rhombohedral Hg2Cd5S6Te in #160 / Stillinger-Weber (force field) / volume per atom: 26 A^3/atom
cubic SrF2, -1.2% biaxial strain parallel to (110) / AM05 / volume per atom: 16 A^3/atom; vs observed: unstrained SrF2 (Fm-3m): volume = 16.26 Å³/atom (diffraction)
PbSb2O6-type SrSb2O6 / LAK / volume per atom: 15 A^3/atom; vs observed: volume = 14.35 Å³/atom (294 K, diffraction)
orthorhombic HfTaNbTiO8 in #35 / DFT (PBE) / volume per atom: 12 A^3/atom
trigonal Cd4Se3Te in #156 / SevenNet-l3i5 (machine-learned potential) / volume per atom: 32 A^3/atom
trigonal Ti8Mo4CN3 in #164 / MACE-MPA-0 (machine-learned potential) / volume per atom: 13 A^3/atom
SnGe2Si3N8 in C2, -1.6% biaxial strain in the (001) plane / PET-OMat-S (machine-learned potential) / volume per atom: 11 A^3/atom
monoclinic CrPd3Co2O6 in #12, +1.5% biaxial strain parallel to (001) / DFT (PBEsol) / volume per atom: 11 A^3/atom
PtCu2 in C2/m, +1% biaxial strain in the (001) plane / MEAM (force field) / volume per atom: 13 A^3/atom
monoclinic TiPtTe4 in #10, 4 GPa / PBE+D3(BJ) / volume per atom: 24 A^3/atom
cubic Pb2ZrNbO6 in #225 / SevenNet-0 (machine-learned potential) / volume per atom: 14 A^3/atom
cubic MnV in #221 / DFT-LDA / volume per atom: 11 A^3/atom; vs observed: volume = 12.19 Å³/atom (diffraction)
orthorhombic K3TaNb2O9 in #65 / DFT (PBEsol) / volume per atom: 13 A^3/atom
rhombohedral LaIn2BO6 in #155 / PET-OMAD-S (machine-learned potential) / volume per atom: 13 A^3/atom
SnBiSbS4 in I-4m2, at 1 GPa / optB88-vdW / volume per atom: 26 A^3/atom
rhombohedral Mn2S3 in #167 / CHGNet 0.3.0 (machine-learned potential) (remark: not the ground state) / volume per atom: 15 A^3/atom
orthorhombic AlTaO4 in #65, +1% biaxial strain parallel to (100) / DFT-LDA / volume per atom: 10 A^3/atom; vs observed: unstrained AlTaO4 (C2/m): volume = 11.73 Å³/atom (diffraction)
monoclinic BaHf2O5 in #12, uniaxial [010] strain of +2.25% / MACE-MPA-0 (machine-learned potential) / volume per atom: 15 A^3/atom
cubic Ca3PCl3 / AM05 / volume per atom: 26 A^3/atom; vs observed: volume = 26.22 Å³/atom (diffraction)
wurtzite GaN in P63mc, at 3 GPa / DFT-LDA / volume per atom: 11 A^3/atom; vs observed: GaN (P63mc) at ambient pressure: volume = 11.52 Å³/atom (diffraction)
PtCoNiSi6 in I4mm / MACE-MPA-0 (machine-learned potential) / volume per atom: 14 A^3/atom
trigonal WMoS2Se2 in #156, -4.5% biaxial strain parallel to (0001) / PET-MAD-S 1.6+D3(BJ) (machine-learned potential) / volume per atom: 18 A^3/atom
Mn3S2Te in P3m1 / SevenNet-0 (machine-learned potential) (remark: not the ground state) / volume per atom: 25 A^3/atom
rhombohedral Ni3S2 in #155 / MACE-MPA-0 (machine-learned potential) / volume per atom: 13 A^3/atom; vs observed: volume = 13.50 Å³/atom (diffraction)